DFT-r2SCAN predicts that trigonal As1 S2 Sc2 Tl1 [No. 164] has a magnetic moment of 0.00 μB/atom.

r²SCAN+rVV10 gives the (110) fluorite-type PtSn2 surface a work function of 4.57 eV.

PBEsol predicts that Si: the Si(001) surface with 1 B and 2 Si added, structure 486bfb has an energy from the start of 0.47 eV.

r²SCAN predicts that Cd-doped InSe (10^16.2 cm⁻³) grown at 600 °C with an anion share of 0.7 has a log10 of the holes per cm³ of 16.11, a log10 of the compensating charge per cm³ of 15.39, a log10 of the solubility per cm³ of 18.06 and a supersaturation of -0.377 eV.

DFT-HSE06 predicts that tetragonal Bi2MgTiO6 (bismuth magnesium titanate) [No. 107] has a calculated least direct gap of 3.67 eV.

Measurements on Cd1 O6 Sb2 (P-31m) find an optical gap of 3.48 eV (at an unstated temperature, from a diffuse-reflectance Tauc plot, on a powder). an optimally tuned hybrid with spin-orbit coupling predicts that trigonal Cd1 O6 Sb2 [No. 162] has a calculated band gap of 4.31 eV.

DFT-r2SCAN predicts that trigonal P2 Pt2 Zr1 [No. 164] has a density of 10.89 g/cm³, an energy above competing phases of 191 meV/atom, a cohesive energy of 5.65 eV/atom and a states at Fermi level of 0.44 per eV per atom.

RPBE predicts that the Rh overlayer on Ir(111) has a d-band centre of -1.81 eV, a lowest exchange energy with the second layer of 0.09 eV and a height of OH above the scaling line of 0.01 eV.

DFT-r2SCAN predicts that monoclinic Lu8 Na7 Pd1 S16 [No. 8] has a density of 5.24 g/cm³, an energy above competing phases of 44 meV/atom and a cohesive energy of 4.92 eV/atom.

DFT-PBE predicts that cubic Ac1 La3 [No. 221] has a formation energy of 0.01 eV/atom.

HSE06 defect and phase energies in mass action predicts that Cd-doped GaSe (10^18 cm⁻³) grown at 900 °C with an anion share of 0.75 has a log10 of the solubility per cm³ of 17.79 and a supersaturation of 0.0841 eV.

r²SCAN+rVV10 gives triclinic Ge1 Mo4 Ru2 Se8 [No. 2] (remark: the magnetic order is undecided) a magnetic moment of 0.05 μB/atom.

r²SCAN+rVV10 gives CsMo2As2 [I4/mmm] (no spin) a density of 6.58 g/cm³, a cohesive energy of 4.17 eV/atom and a states at Fermi level of 0.136 per eV per atom.

r²SCAN+rVV10 predicts that cubic Pb1 Pd1 Tl1 [No. 216] has a density of 11.79 g/cm³, a cohesive energy of 3.47 eV/atom and a states at Fermi level of 0.395 per eV per atom.

Experiment gives ZnO (F-43m) a band gap of 3.27 eV (zinc blende). DFT-r2SCAN gives ZnO [F-43m] a calculated band gap of 1.12 eV.

r²SCAN+rVV10 predicts that monoclinic Au1 Bi6 Pt2 [No. 8] has a magnetic moment of 0.00 μB/atom.

DFT-r2SCAN gives Li2MoN2 [P63/mmc] a formation energy of -0.80 eV/atom.

DFT-PBEsol predicts that ⅔ Cl + ⅓ NC on Si(111) has a grafting energy of -0.523 eV per site.

In experiments on LiCaAlF6 (P-31c), the optical gap is 11.07 eV (VUV absorption edge at 112 nm). DFT-HSE06 predicts that trigonal LiCaAlF6 (LiCAF) [No. 163] has a calculated least direct gap of 10.26 eV.

r²SCAN+rVV10 predicts that the (100) surface of PbSiO4 [I41/amd] has a surface energy of 0.95 J/m2.

In experiments on TaOCl2 (phase not stated), the formation enthalpy is -188 kcal/mol (298 K). HSE06+D3 predicts that monoclinic TaOCl2 (tantalum oxide dichloride) [No. 12] has a formation energy of -1.98 eV/atom.

r²SCAN+rVV10 predicts that orthorhombic Be2 Mg1 N2 [No. 62] has a magnetic moment of 0.00 μB/atom.

DFT-r2SCAN gives cubic Ca26 Mg1 O27 [No. 225] an electronic permittivity by r2SCAN of 3.52.

DFT-PBE predicts that B19 WIr [No. 51] has a formation energy of -0.30 eV/atom.